monoclinic InGaAl4N5As [Cm] / SOGGA11 / calculated band gap 0.00 eV
tetradymite-type Bi2Te2Se [R-3m], +1.8% shear strain between [11-20] and [1-100] / r2SCAN+D4 / calculated band gap 0.57 eV [expt.: unstrained Bi2Te2Se (kawazulite, rhombohedral tetradymite-type, R-3m): band gap 0.3 eV (single crystal, 295 K, infrared reflectance with Kramers-Kronig analysis)]
hexagonal AlB2 [P6/mmm] / SG4 / calculated band gap 0.00 eV
cubic AlSb [F-43m], +1.6% (110) biaxial strain / N12-SX / calculated band gap 1.73 eV [expt.: unstrained AlSb (F-43m): band gap 1.63 eV (300 K)]
CaGe3S4 [Pm], +1.2% biaxial strain in the (010) plane / DFT (LDA) (remark: doubtful: the cells may differ in a second way, such as a distortion that only some of them made, so their differences needn't come from the stated change) / calculated band gap 0.57 eV
rhombohedral CdS [R3m], +0.75% (0001) biaxial strain / mBJ / calculated band gap 2.64 eV [expt.: unstrained CdS (phase not stated): band gap 2.4 eV (bulk crystal)]
orthorhombic GeS2 [Pna21] / DFT-r2SCAN / calculated band gap 2.78 eV [expt.: GeS2 (amorphous, glass): optical gap 3.2 eV (approximate)]
orthorhombic LaSbS2F2 [Pmn21], (001) in-plane biaxial strain of +2.25%, no out-of-plane cell relaxation / DD-r2SCANH / calculated band gap 2.90 eV
tetragonal Rb2HfClBr5 [I4mm] / DD-RSH-CAM / calculated band gap 5.99 eV
orthorhombic LiTiZnGa [Pmmm] / DFT-HSE06 / calculated band gap 0.00 eV
monoclinic BeMg3Te3S [Cm] / DFT-HSE06 / calculated band gap 2.86 eV
orthorhombic ScGe2 [Cmcm], (001) in-plane biaxial strain of +2%, no out-of-plane cell relaxation / HSE12s / calculated band gap 0.00 eV [expt.: unstrained ScGe2 (Cmcm): band gap 0 eV (a metal, no gap)]
tetragonal MgMoCu2 [P4/mmm] / DFT-HSE06 / calculated band gap 0.00 eV
cubic NaAu3SnTe4 [P-43m] / WC / calculated band gap 0.00 eV
cubic Cs2LiBiBr6 [Fm-3m] / GW (G₀W₀@r2SCAN) / calculated band gap 4.76 eV
orthorhombic ZrCu2Ge2 [Fmmm] / DFT-PBEsol (remark: doubtful: it relaxed to a cell whose proportions differ from the given one's by over 8%) / calculated band gap 0.00 eV
tetragonal KAgC2 [P42/mmc] / DSH / calculated band gap 5.17 eV
triclinic ordered Zn0.5Cd0.5SnP1.5As0.5 [P1], +2% (001) biaxial strain / HLE16 / calculated band gap 0.68 eV
monoclinic La4Ga2Pb3Ge3 [C2] / HISS / calculated band gap 0.00 eV
CuAg2C3N3S3 [Cm] / DFT-HSE06 / calculated band gap 3.33 eV
trigonal ordered Sc0.25Ga0.25Al0.5N [P3m1] / r2SCAN0 / calculated band gap 5.05 eV
tetragonal BeO [P42/mnm], +1.2% (100) biaxial strain / rSCAN / calculated band gap 7.87 eV [expt.: unstrained BeO (wurtzite, P63mc): band gap 10.6 eV]
tetragonal Lu2RuAgC [P4/mmm] / DFT-HSE06 / calculated band gap 0.00 eV
hexagonal Zr2ZnN [P63/mmc] / HSE12s / calculated band gap 0.00 eV